Computed values

PbBi2Nb2O9 in I4/mmm by DFT-r2SCAN => electron mass (in the ab plane) 0.32 m_e
α-NbO2 in I41/a by GW (G0W0@r²SCAN) => theoretical band gap 1.27 eV [experimental value: band gap 0.88 eV]
Sr2YGeS5 in Cmc21 by DFT-r2SCAN (remark: metallic, and in good metals electrons carry most of the heat) => bulk over shear modulus 1.81, longitudinal sound speed 4.64 km/s, transverse sound speed 2.62 km/s, mean sound speed 2.91 km/s, Debye temperature 299 K, minimum lattice thermal conductivity 0.65 W/(m K)
Rb5NbS4F2 in Amm2 by r²SCAN+rVV10 => mean Bader charge (Rb) 0.85 e, mean Bader charge (Nb) 1.96 e, mean Bader charge (S) -1.11 e, mean Bader charge (F) -0.88 e
Ni4MnV in #12 by DFT-r2SCAN => nearest neighbours (Ni–Ni) 2.49 Å, nearest neighbours (V–Mn) 2.50 Å
Li2TeCl6 in #162 by r²SCAN+rVV10 shifted to the HSE06 gap => onset of direct absorption at 1 per μm 3.46 eV, theoretical onset above band gap 0.03 eV, onset of direct absorption at 10 per μm 3.70 eV, direct absorption at 589 nm 0.00 per μm, efficiency of an ideal solar cell 0.5 μm thick by direct absorption 1.4 %
InAuLa4 in #11 by DFT-r2SCAN => volume 31.7 Å³/atom
ZnCo2Ta2 in #127 by DFT-r2SCAN => quadrupole coupling size (Co) 59.0 MHz, highest NQR line (Co) 12.6 MHz, field gradient Vzz (Zn) 4.22 ×10²¹ V/m², field gradient's asymmetry (Zn) 0.00, quadrupole coupling size (Zn) 12.4 MHz, highest NQR line (Zn) 3.73 MHz
C24H18CuN8O2 in #2 by r²SCAN+rVV10 => elastic constant (C24) 3.5 GPa, elastic constant (C25) 0.2 GPa, elastic constant (C26) 0.3 GPa, elastic constant (C34) 13.7 GPa, elastic constant (C35) -3.2 GPa, elastic constant (C36) -2.5 GPa
NbSbO5 in #15 by r²SCAN shifted to the HSE06 gap => refractive index at 589 nm (along c) 2.05, refractive index at 589 nm (along b) 2.11, refractive index at 589 nm (perpendicular to the bc plane) 2.34
BaSbTe3 in #19 by r²SCAN+rVV10 shifted to the HSE06 gap => theoretical onset above band gap 0.31 eV, onset of direct absorption at 10 per μm 1.20 eV, direct absorption at 589 nm 54 per μm, efficiency of an ideal solar cell 0.5 μm thick by direct absorption 17.6 %
NiTlCsBr4 in #11 by DFT-HSE06 => theoretical least direct gap 2.94 eV, theoretical band gap with spin-orbit coupling 2.87 eV
PuLaK2O6 in #225 by DFT-r2SCAN => distance to the next valence band of its spin 0.00 eV
ZnTlCsF4 in #11 by DFT-r2SCAN => distance to the next valence band 0.05 eV
ScYAsSe in #160 by DFT-r2SCAN => width of hyperbolic range 0.45 eV, mean interband ε2 from 800 to 2500 nm 6.7
PuNpK2S4 in #10 by r²SCAN+rVV10 => volume 26.9 Å³/atom
rhombohedral FeF3 by r²SCAN+U => Neel temperature 376 K, mean field temperature 531 K, Curie Weiss temperature -566 K, magnon bandwidth 55 meV, fastest magnon speed 18 km/s [experimental value: Néel temperature 364.8 K (by magnetic susceptibility, on a powder), Curie-Weiss temperature -610 K (crystalline)]
C3H9F6N3O2V2 in #17 by r²SCAN+U+rVV10 => energy above hull 105 meV/atom, density 2.26 g/cm³
ordered Nb2Ga0.5Al0.5 in #124 by DFT-r2SCAN => elastic constant (C11) 276 GPa, elastic constant (C12) 122 GPa, elastic constant (C13) 112 GPa, elastic constant (C33) 300 GPa, elastic constant (C44) 132 GPa, elastic constant (C66) 105 GPa
InTl2NaBr4 in #10 by r²SCAN+rVV10 => electron mass (along b) 0.30 m_e, electron mass (along [101]) 0.32 m_e, electron mass (along [10−1]) 0.49 m_e
Bi4PdNi2 in #12 by DFT-r2SCAN => mean Bader charge (Ni) -0.26 e, mean Bader charge (Pd) -0.42 e, mean Bader charge (Bi) 0.23 e
NpTmO4 in #166 by DFT-r2SCAN => formation energy -3.68 eV/atom
La3Mg3PtIn2 in P-62m by DFT-r2SCAN => colour CIELAB (L*) 81, colour CIELAB (a*) -4, colour CIELAB (b*) 5, colour CIELAB (C*) 6
NaPbCuS2 in P2/c by r²SCAN+SOC => valence spin splitting 0.00 meV, valence spin splitting coefficient α 0.00 eV Å, conduction spin splitting 0.00 meV, conduction spin splitting coefficient α 0.00 eV Å